PbRbCl3 (space group #167), constrained to the RbPbBr3 lattice by r2SCAN+SOC -> harmonic mean of the directional hole effective masses 0.336 m_0
C2As2F12N2Te4 (space group #14), at p = 1 GPa by HISS (remark: doubtful) -> me* 2.39 m_0
AlCo3Nb2 (space group #123), (110) in-plane biaxial strain of +4.5%, no out-of-plane cell relaxation by DFT (r2SCAN) -> density of electronic states g(E) within roughly 0.2 eV on either side of the Fermi level 0.910 states/eV per atom, strain energy 67.50 meV per atom, average in-plane normal stress (+ tensile, − compressive) 16.97 GPa
hcp Ni, +2.25% shear deformation between [0001] and [1-100] by DFT (r2SCAN) -> density of electronic states g(E) within roughly 0.2 eV on either side of the Fermi level 1.514 states/eV per atom, mean Fermi speed 2.699 10⁵ m/s, spin polarization around the Fermi energy -80.69 %, largest local spin magnetic moment μ_spin 0.720 Bohr magnetons, strain energy 0.979 meV per atom, shear stress component 1.280 GPa [expt.: unstrained Ni (fcc, Fm-3m): ordered moment 0.6 μB (for Ni, 0 K, neutron diffraction)]
Ti3Mo5 (space group P4/mmm) by DFT-PBEsol -> K0 203 GPa
C8H18N2O4 (space group #12) by HSE06+D3(BJ) -> volume per atom 8.2 Å^3/atom [expt.: volume 8.38 Å³/atom (298 K, diffraction)]
Sn2HgNa6 (space group #12) by revTPSS -> density of electronic states g(E) within roughly 0.2 eV on either side of the Fermi level 0.159 states/eV per atom
Ag2RbCsBr6 (space group #123), P4/mmm chemical order, 33% hetero-pairs by DFT-PBEsol -> density of electronic states g(E) within roughly 0.4 eV on either side of the Fermi level 0.260 states/eV per atom, energy relative to the ordered I-4m2 structure -0.713 meV per atom